Computed values

r²SCAN+rVV10 predicts that TaFeNi2 (#123) has a mean atomic volume of 12.0 A^3/atom.

r2SCAN predicts that AgInSe2 (#166) (+2% axial strain in the [11-20] direction) has a mean atomic volume of 22.7 A^3/atom. Measurements on unstrained AgInSe2 (I-42d) find a volume of 27.27 Å³/atom (diffraction).

r2SCAN predicts that Tl2WBr6 (#225) (-3% (111) biaxial strain) has a mean atomic volume of 29.5 A^3/atom.

MACE-MPA-0 (machine-learned potential) predicts that RuPd4NiSi3 (#38) has a mean atomic volume of 13.6 A^3/atom.

r2SCAN predicts that In4Al2NAs5 (#156) (under an applied pressure of 3 GPa) has a mean atomic volume of 23.3 A^3/atom.

MACE-MPA-0+D3(BJ) (machine-learned potential) gives scheelite GdTaO4 a mean atomic volume of 12.9 A^3/atom. Experimentally, GdTaO4 (P2/c) has a volume of 12.61 Å³/atom (diffraction).

HSE06 predicts that Hf2Sn (#140) has a mean atomic volume of 21.9 A^3/atom.

HSE06 gives Lu3PdNi2 (#123) a mean atomic volume of 18.8 A^3/atom.

PET-MAD-S 1.6+D3(BJ) (machine-learned potential) predicts that MgZnSe2 (#160) (+2.4% (10-10) biaxial strain) has a mean atomic volume of 24.7 A^3/atom.

PBEsol predicts that CoGe2 (#12) (+3% (001) biaxial strain) has a mean atomic volume of 14.5 A^3/atom.

PET-MAD-S 1.6 (machine-learned potential) gives Au3Ag2Zn (Cmmm) (-1.5% uniaxial strain along [100]) a mean atomic volume of 17.0 A^3/atom.

HSE06 gives In4GaN5 (#87) (+1.6% axial strain in the [100] direction) a mean atomic volume of 12.0 A^3/atom.

TM gives Au5Zn (#189) a mean atomic volume of 16.6 A^3/atom.

r2SCAN gives Hg2SeTe (#115) (ordering with P-4m2 symmetry, 67% of pairs unlike) a mean atomic volume of 32.6 A^3/atom.

r²SCAN+SOC gives LaSr3Pd (#107) a mean atomic volume of 44.4 A^3/atom.

r2SCAN predicts that In4AlAsSb4 (#160) (-1.5% (0001) biaxial strain) has a mean atomic volume of 32.0 A^3/atom.

PBEsol gives InTe2 (C2/m) a mean atomic volume of 30.1 A^3/atom.

r²SCAN+rVV10 predicts that C12H4I4Se2S4 (#2) (under an applied pressure of 6 GPa) has a mean atomic volume of 14.5 A^3/atom.

MACE-MPA-0 (machine-learned potential) predicts that La2As (#139) has a mean atomic volume of 28.6 A^3/atom.

SevenNet-0 (machine-learned potential) gives Ba2Cu3O5 (Immm) a mean atomic volume of 14.2 A^3/atom.

rev-vdW-DF2 gives SnPSe (Pnna) a mean atomic volume of 27.4 A^3/atom.

PBEsol gives TiMoTaC3 (#5) a mean atomic volume of 10.3 A^3/atom.

PBEsol gives trirutile CuTa2O6 a mean atomic volume of 11.3 A^3/atom.

PBEsol gives Be3CdHg3S7 (#160) (+1% axial strain in the [0001] direction) a mean atomic volume of 20.2 A^3/atom.